Simulation summary

compound	space group	experiment	method	remark	net magnetization [Bohr magnetons per atom]
γ-brass Cu9Al4	-	-	r2SCAN	-	0.00
LaPdAl2 intermetallic	#63	-	r2SCAN	-	0.00
magnesium indium bromide (MgInBr3)	#62	-	r2SCAN+rVV10	-	0.00
NaSi3BO8	#2	-	PBEsol	-	0.00
Y2NiIn	Amm2	-	r2SCAN	-	0.00
ordered Sr0.25Ca0.75O	#221	-	r2SCAN	-	0.00
ThInPo	P4/nmm	-	r2SCAN	-	0.00
Lu2HgS4	P-1	-	r2SCAN+rVV10	-	0.00
CsCl-type LaAg	#221	-	r2SCAN	-	0.00
calcium palladium arsenide (Ca2Pd8As)	#123	-	r2SCAN	-	0.00
MgHgO2	R-3m	-	r2SCAN+rVV10	-	0.00
YNi4Ga2	P42/mnm	-	r2SCAN	-	0.00
LiBa2CaBiI4	Cmc21	-	r2SCAN	-	0.00
rhenium gallium germanide (ReGa2Ge)	#102	-	r2SCAN	-	0.00
barium lanthanum antimonide (BaLa4Sb2)	#123	-	PBE	-	0.00
platinum hydride (Pt4H)	#221	-	r2SCAN+rVV10	the magnetic order is undecided	0.00
hafnium aluminum boride (HfAlB4)	#191	-	r2SCAN	-	0.00
SnS2Br2	#14	-	HSE06+D3	-	0.00
C15 SmRu2	-	-	r2SCAN	4f moments left out; the magnetic order is undecided	0.12
WOs2	Cmcm	-	r2SCAN	-	0.00
LuScCo2Ni2 intermetallic	#44	-	r2SCAN	-	0.37
HoAl2	Fd-3m	net moment 3.05 μB/atom (at 2 K, on a single crystal)	r2SCAN	4f moments left out	0.00
ThCr2Si2-type BaRh2As2	-	-	PBE	-	0.00
Pt2InSn2	P-3m1	-	r2SCAN	-	0.00
norbergite-type Al3BO6	-	-	BEEF-vdW	-	0.00
ThRhSi3	I4mm	-	r2SCAN	-	0.00
niobium oxide (NbO)	#221	-	r2SCAN	-	0.00
manganese nickel gallium silicide (MnNi3Ga3Si2)	#8	-	r2SCAN	-	0.00
ZnGeWO6	#149	-	r2SCAN+rVV10	-	0.00
Zr2ON2	#12	-	r2SCAN	-	0.00
β-AgAlO2	-	-	r2SCAN+rVV10	-	0.00
C15b Laves phase CaMgNi4	-	-	r2SCAN	-	0.23